Q: What does r2SCAN+rVV10 give for orthorhombic Sr3In2As4 (strontium indium arsenide) (space group Pnnm)?
A: The volume is 28.5 Å³/atom.

Q: What does r2SCAN+rVV10 give for orthorhombic ClOF3 (space group P2_12_12_1)?
A: The volume is 13.7 Å³/atom.

Q: What does r2SCAN meta-GGA give for NaFeMoO5 (space group C2/c)?
A: The volume is 13.1 Å³/atom.

Task: estimate the HSEsol result for tetragonal KInS2 (potassium indium sulfide) (space group I-42d).
Answer: volume 28.2 Å³/atom
When KInS2 (C2/c) is measured, the volume is 27.91 Å³/atom (diffraction).

Q: What does r2SCAN+U+rVV10 give for monoclinic MnRuBr6 (manganese ruthenium bromide) (space group C2)?
A: The volume is 27.6 Å³/atom.

Q: What does r2SCAN meta-GGA give for rhombohedral MoNbSi2N5 (space group R3m)?
A: The volume is 10.6 Å³/atom.

Task: estimate the r2SCAN meta-GGA result for LuAuAl2 (space group Cmcm).
Answer: volume 18.6 Å³/atom

Q: What does r2SCAN meta-GGA give for ReFeP (space group P-62m)?
A: The volume is 11.8 Å³/atom.

Task: estimate the HSE06 hybrid DFT result for scheelite HoLiF4.
Answer: volume 11.8 Å³/atom

Task: estimate the DFT (PBE) result for orthorhombic CeOsSi2 (cerium osmium silicide) (space group Cmcm).
Answer: volume 18.6 Å³/atom

Q: What does LAK give for MgZn2P2 (space group P-3m1)?
A: The volume is 17.7 Å³/atom.

Task: estimate the r2SCAN meta-GGA result for orthorhombic V2BeH6 (vanadium beryllium hydride) (space group Immm).
Answer: volume 6.0 Å³/atom

Q: What does DFT (PBE) give for modified pyrochlore CrNiRbF6 (space group Imma)?
A: The volume is 15.3 Å³/atom.

Q: What does r2SCAN+U give for rhombohedral Co3Fe4AlO12 (cobalt iron aluminum oxide) (space group R3c)?
A: The volume is 9.3 Å³/atom.

Task: estimate the r2SCAN meta-GGA result for monoclinic AlCaSiN3 (space group P2_1).
Answer: volume 11.7 Å³/atom

Q: What does r2SCAN meta-GGA give for tetragonal FeBe3 intermetallic (space group P-4m2)?
A: The volume is 8.6 Å³/atom.